Computed values

When AuFe2MoN (P4/mmm) is calculated with PET-OMat-S (machine-learned potential), the second-order elastic constant C44 is 56.48 GPa, the Hill-averaged Poisson ratio is 0.328, the longitudinal wave velocity of the polycrystalline aggregate is 4.972 km s⁻¹, the shear sound speed (polycrystalline) is 2.517 km s⁻¹ and the Debye temperature from elastic constants is 360.0 K.

We ran PBEsol on CoIrRu (P3m1) and found that its volume per atom is 12.7 Å³ per atom.

When AlGaInScAs4 (Pm) (pressurized to 2 GPa) is calculated with PBEsol, the theoretical smallest valence-to-conduction band gap at the same k-point is 0.692 eV.

In the lab, unstrained Al4SiC4 (P63mc) shows a volume of 11.20 Å³/atom (298 K, diffraction). When alpha-Al4SiC4 (-3% biaxial strain parallel to (0001)) is calculated with PET-OMAD-S+D3(BJ) (machine-learned potential), the volume per atom is 10.4 Å³ per atom.

We ran PBEsol on ReNbTa2Se8 (Pmm2) and found that its D(E) averaged from about 0.4 eV below to about 0.4 eV above EF is 0.393 states/eV per atom.

When VTaSi3C5 (P3m1) is calculated with PBEsol, the enthalpy of formation is -0.03 eV per atom.

We ran PBEsol on GaAgCu4 (Cmmm) and found that its D(E) averaged from about 0.2 eV below to about 0.2 eV above EF is 0.298 states/eV per atom.

We ran PBEsol on Co3Fe2Ni2 (R3m) and found that its crystallographic density Dx is 9.094 g cm⁻³, its ⟨dNN⟩ is 2.452 angstrom, its lattice parameter a is 2.463 angstrom, its unit cell dimension c is 42.32 angstrom and its Ni-site bond length averaged over the 12 nearest neighbours is 2.465 angstrom.

When VTi3Li2O8 (P4332) is calculated with PBEsol (remark: not the ground state), the K0 is 134 GPa.

When GaYCl6 (R-3) is calculated with optB88-vdW, the theoretical smallest valence-to-conduction band gap at the same k-point is 3.144 eV.

We ran SevenNet-0 (machine-learned potential) on BaSiN2O8 (C2/m) and found that its volume per atom is 11.5 Å³ per atom.

When PbRbI3 (R-3c) is calculated with HSE06 (remark: doubtful: the result may have an error that comes from the set-up or the analysis), the CBM effective mass is 0.28 m₀.

When Zr4ZnC2Bi (P-6m2) (+2% biaxial strain parallel to (10-10)) is calculated with HSE06, the theoretical band gap is 0.00 eV.

We ran SOGGA on Pt2FeB (Pnma) (lattice fixed to that of FeCo2B) and found that its D(E) averaged from about 0.4 eV below to about 0.4 eV above EF is 0.724 states/eV per atom, its spin polarisation of the electronic states near the Fermi level is -16.38 % and its largest local magnetic moment (spin contribution) is 1.232 μB.

When Cu2Pt2Co (P-3m1) (-2.4% uniaxial deformation along [0001]) is calculated with PET-OMat-S (machine-learned potential), the E_strain is 6.383 meV/atom and the σ (uniaxial, tension positive) is -6.358 GPa.

When BaAu5Zn (I-4m2) is calculated with r2SCAN, the volume per atom is 20.6 Å³ per atom.

We ran PET-OMat-S (machine-learned potential) on AgMn3Ti8 (P4/mmm) and found that its K0 is 127 GPa.

When MgMo3 (Pm-3n) is calculated with r2SCAN+rVV10, the D(E) averaged from about 0.2 eV below to about 0.2 eV above EF is 0.768 states/eV per atom.

When EuRh2 (Fd-3m) (-2.4% biaxial strain in the (001) plane) is calculated with WC, the D(E) averaged from about 0.2 eV below to about 0.2 eV above EF is 2.558 states/eV per atom, the spin polarisation of the electronic states near the Fermi level is 76.24 % and the largest local magnetic moment (spin contribution) is 6.546 μB.

We ran PBEsol on AlAu2Mg (Fm-3m) and found that its enthalpy of formation is -0.52 eV per atom.

When CO2 phase III (pressurized to 2 GPa) is calculated with rev-vdW-DF2, the directionally averaged hole effective mass (harmonic mean) is 2.419 m₀.

When BiGaCd2O6 (R3) is calculated with QSGW, the theoretical band gap is 2.14 eV.

When C12H12P2S2 (P-1) (pressurized to 3 GPa) is calculated with LDA, the theoretical smallest valence-to-conduction band gap at the same k-point is 1.663 eV.

We ran MACE-MPA-0 (machine-learned potential) on In4IrSc5 (P4/mmm) and found that its K0 is 71 GPa.

We ran MGGAC on Sn3CdMg2O6 (Cm) and found that its directionally averaged hole effective mass (harmonic mean) is 0.893 m₀.

When Bi3Ca7O2 (I4/mmm) is calculated with r2SCAN, the volume per atom is 25.2 Å³ per atom.

When TiHf3O8 (Pmmm) is calculated with HSE06, the theoretical band gap is 3.08 eV.

We ran HSE06 on Mn2HfAs2 (I4/mmm) (+0.5% biaxial strain parallel to (110)) and found that its D(E) averaged from about 0.2 eV below to about 0.2 eV above EF is 0.450 states/eV per atom, its E_strain is 0.631 meV/atom and its average in-plane stress (tensile positive) is 1.101 GPa.

We ran r2SCAN on AlGa2As3 (Cmc21) (ordered Cmc21 structure with 33% unlike-atom pairs) and found that its CBM effective mass is 0.18 m₀.

When Sc3As4 (I-43d) is calculated with MS0, the D(E) averaged from about 0.4 eV below to about 0.4 eV above EF is 0.592 states/eV per atom.

When Cu4MgCaSr2Sb4 (C2/m) (+1% biaxial strain parallel to (001)) is calculated with r2SCAN, the lattice parameter a is 18.41 angstrom, the b lattice parameter is 4.494 angstrom, the unit cell dimension c is 7.696 angstrom, the crystallographic density Dx is 5.642 g cm⁻³, the ⟨dNN⟩ is 2.788 angstrom and the distance from magnesium to the closest atom in its first coordination shell is 3.089 angstrom.

We ran vdW-DF3-opt2 on CuBaSO (Pmmm) (-0.75% uniaxial deformation along [001]) and found that its D(E) averaged from about 0.2 eV below to about 0.2 eV above EF is 0.417 states/eV per atom, its mean carrier speed at the Fermi energy is 4.291 10⁵ m/s, its E_strain is 0.180 meV/atom and its σ (uniaxial, tension positive) is -0.316 GPa.